Formula	Symmetry	System	Functional	Remark	Result	lab value
Be4Zn4S5Se3	P3m1	-	PBEsol	-	theoretical smallest valence-to-conduction band gap at the same k-point 2.047 eV	-
Ac4SeS3Br4	I-42m	-	PET-OMat-S (machine-learned potential)	-	shear sound speed (polycrystalline) 1.478 km/s; Debye temperature derived from elastic moduli 154.8 K	-
PbNi2Sn2O7	I4/mmm	lattice parameters set to BaNi2Sn2O7 values	LDA	-	magnetization M 0.30 μ_B/atom	-
Ta5W	P-3m1	at p = 8 GPa	LDA	-	atomic volume 16.2 Å³/atom	-
ordered Mg0.2Hg0.8Se0.4Te0.6	R3m	-	PBEsol	without LO-TO splitting	highest optical phonon frequency at Γ 258 cm⁻¹	-
GaAl2NP2	P3m1	-0.5% biaxial strain in the (0001) plane	r²SCAN	-	energy difference ΔE with respect to the unstrained lattice 0.633 meV/atom; mean biaxial stress (tension positive) -1.137 GPa	-
HfPt3S8	P-3m1	biaxial ε∥ = -3%, (0001) plane	HSE06+D3(BJ)	-	theoretical smallest valence-to-conduction band gap at the same k-point 1.662 eV; energy difference ΔE with respect to the unstrained lattice 25.23 meV/atom; mean biaxial stress (tension positive) -7.404 GPa	-
RbScGeBr2Cl4	C2	-	vdW-DF-cx	doubtful	electron band mass 6.12 m_0	-
CuSnBi	F-43m	at p = 1.5 GPa	GAM	-	theoretical bandgap energy 0.00 eV	-
CdSnS2	P4/mmm	-	RPA@r2SCAN	-	formation enthalpy -0.59 eV per atom	-
Fe5As	Cmmm	-	HSE06	doubtful: it relaxed to a cell whose proportions differ from the given one's by over 8%	theoretical bandgap energy 0.00 eV	-
Hf2Pb	Cmcm	on the lattice of Ti2Pb	r²SCAN	-	density of states N(E) averaged over approximately EF ± 0.2 eV 0.642 states/eV per atom	-
BaPt3	R-3m	-	HSE06	doubtful	density of states N(E) averaged over approximately EF ± 0.2 eV 0.295 states/eV per atom; average Fermi velocity 8.136 10⁵ m/s	-
Na2PbGeSe4	Cm	+2.25% biaxial strain in the (010) plane	PBEsol	without LO-TO splitting	highest optical phonon frequency at Γ 263 cm⁻¹	-
ScBiSe	P4/nmm	-	PBEsol	-	atomic volume 24.5 Å³/atom	-
Cd2ZnSeSTe	C2	-	HSE06	-	crystallographic density Dx 5.282 g/cm^3; mean distance to the closest neighbouring atom 2.541 Å; length of lattice vector a 6.046 Å; unit cell dimension b 18.19 Å; cell parameter along the c axis 6.047 Å; angle β between the conventional lattice vectors a and c 90.64 degrees	-
Sr2CuZnN	P4/mmm	-	rev-vdW-DF2	-	density of states N(E) averaged over approximately EF ± 0.2 eV 0.714 states/eV per atom	-
Ni2CuSn	I4/mmm	biaxial ε∥ = -1%, (001) plane	PET-MAD-S 1.6 (machine-learned potential)	-	atomic volume 12.8 Å³/atom	unstrained Ni2CuSn (Fm-3m): volume 13.05 Å³/atom (diffraction)
NaLi2InP2	P-3m1	-	PBEsol	without LO-TO splitting	highest optical phonon frequency at Γ 458 cm⁻¹	-
Ta2O5	Pmmn	uniaxial strain ε = +1.5% along [010]	vdW-DF-cx	-	theoretical smallest valence-to-conduction band gap at the same k-point 2.918 eV	unstrained Ta2O5 (Amm2): band gap 4.0 eV (powder, diffuse reflectance)
IrSnTe4	C2/m	uniaxial strain ε = +1.5% along [001]	LDA	-	theoretical bandgap energy 0.00 eV	-
ScZrRuCo	F-43m	on the lattice of ScZrRuIr	PET-OMat-S (machine-learned potential)	without LO-TO splitting	highest optical phonon frequency at Γ 233 cm⁻¹	-
Heusler ScCu2In	Fm-3m	-2% biaxial strain in the (001) plane	MS-PBEl	-	atomic volume 15.9 Å³/atom	unstrained ScCu2In (Fm-3m): volume 16.09 Å³/atom (diffraction)
LaRhF6	R-3	lattice parameters set to YRhF6 values	PBEsol	-	lowest optical phonon frequency at Γ (imaginary shown as negative) 110.9 cm⁻¹; mean high-frequency relative permittivity 2.839; long-wavelength refractive index n∞ averaged over polarisation directions 1.685; birefringence n∥ − n⊥ relative to the optic axis 0.012	-
zircon-type YVO4	-	-	PBEsol	without LO-TO splitting	highest optical phonon frequency at Γ 900 cm⁻¹	highest zone-centre phonon 891.1 cm⁻¹ (Raman)
BaSb2Al2O7	R32	uniaxial strain ε = +2.4% along [11-20]	PBEsol	without LO-TO splitting	highest optical phonon frequency at Γ 973 cm⁻¹	-
In3Al3Sb2As4	P3m1	at p = 1 GPa	PET-OMAD-S+D3(BJ) (machine-learned potential)	-	lowest optical phonon frequency at Γ (imaginary shown as negative) 27.23 cm⁻¹	-
RbNa2F3	Immm	-	SCAN+rVV10	-	atomic volume 15.5 Å³/atom	-
NbAgCo4	F-43m	-	PET-OMat-S (machine-learned potential)	-	lowest optical phonon frequency at Γ (imaginary shown as negative) 122.2 cm⁻¹	-
Zn6SeSTe4	I222	-	r2SCAN+rVV10	-	theoretical bandgap energy 0.86 eV	-
BaSr2CaS4	Cmmm	-	PET-OMAD-S+D3(BJ) (machine-learned potential)	-	bulk elastic modulus 55 GPa	-
Al3BN3P	P3m1	-	PBEsol	-	atomic volume 10.9 Å³/atom	-